{"compound": "Ba3V2O8", "space_group": "R-3m", "system": "under 8 GPa pressure", "observed": "Ba3V2O8 (R-3m) at ambient pressure: band gap = 3.8 eV (powder, diffuse reflectance)", "method": "AM05", "calculated minimum vertical band gap [eV]": 4.002}
{"compound": "Cu2GeSe3", "space_group": "Imm2", "system": "same cell size and shape as Cu2GeS3", "observed": "unstrained Cu2GeSe3 (Cc): band gap = 0.81 eV (300 K, optical absorption edge)", "method": "HSE06", "remark": "doubtful", "calculated minimum vertical band gap [eV]": 0.498}
{"compound": "RuPSe", "space_group": "P2_1/c", "system": "+2.25% biaxial strain parallel to (001), zero out-of-plane strain", "method": "HSE06", "calculated minimum vertical band gap [eV]": 1.530, "strain energy E_s [meV per atom]": 21.92, "avg. in-plane stress (+ = tension) [GPa]": 9.215}
{"compound": "CdCN2", "space_group": "R-3m", "method": "HSE06", "calculated minimum vertical band gap [eV]": 3.674}
{"compound": "1T-HfS2", "space_group": "P-3m1", "method": "GW (G₀W₀@LDA)", "calculated minimum vertical band gap [eV]": 2.903}
{"compound": "Cs2O", "space_group": "Fm-3m", "system": "same cell size and shape as Rb2O", "observed": "unstrained Cs2O (R-3m): smallest direct gap = 2.2 eV (powder, 4.2 K, optical absorption)", "method": "PBE0", "calculated minimum vertical band gap [eV]": 3.773}
{"compound": "RbKSe", "space_group": "P4/nmm", "method": "HSE06", "calculated minimum vertical band gap [eV]": 2.735}
{"compound": "Sr2PbO4", "space_group": "I4/mmm", "system": "same cell size and shape as Sr2GeO4", "observed": "Sr2PbO4 (Pbam): optical gap = 1.75 eV (roughly, at room temperature, by diffuse reflectance, on a powder)", "method": "MVS", "calculated minimum vertical band gap [eV]": 4.777}